wurtzite CdS by BLYP → formation energy per atom -0.71 eV/atom [expt.: formation enthalpy = -161.9 kJ/mol, or -0.839 eV/atom (single crystal, 298 K)]
chalcopyrite-type ZnSnP2, on the r2SCAN structure by RPA → bulk elastic modulus 78 GPa [expt.: bulk modulus = 69.4 GPa (chalcopyrite, 298 K)]
PrPt (Pnma, #62) by BEEF-vdW → formation energy per atom -1.13 eV/atom [expt.: PrPt (Cmcm): formation enthalpy = -206.9 kJ/mol (298 K, high temperature calorimetry)]
CePO4 (P2_1/c, #14) by r2SCAN+U → formation energy per atom -3.37 eV/atom [expt.: formation enthalpy = -1964 kJ/mol (powder, 298 K, oxide melt solution calorimetry)]
MgCu2-type ZrV2 by r2SCAN+D4 → formation energy per atom 0.07 eV/atom
BaSnS2 (P21/c) by optB88-vdW → calculated band gap Eg 1.72 eV [expt.: band gap = 2.4 eV (monoclinic)]
chalcopyrite ZnGeP2 (I-42d) by HSEsol (remark: the highest polar mode's) → zone-center transverse-optic mode frequency ωTO 411 cm⁻¹
LaIr3 (R-3m, #166) by optB86b-vdW → volume per atom 18.5 Å³ per atom
BaEu2ZnO5 (Pnma, #62) by LDA → net spin moment 1.33 μB/atom
L21 Co2MnGe by PBE+D3 → a-axis lattice constant 5.676 angstrom [expt.: a = 5.74 Å (L2_1 Heusler)]
antifluorite Rb2S (Fm-3m) by GGA-PBE → a-axis lattice constant 7.833 angstrom [expt.: a = 7.66 Å (CaF2 type)]
rutile-type MnF2 by PBE0 → calculated smallest direct band-gap energy Eg,dir 5.61 eV [expt.: band gap = 9.0 eV (rutile)]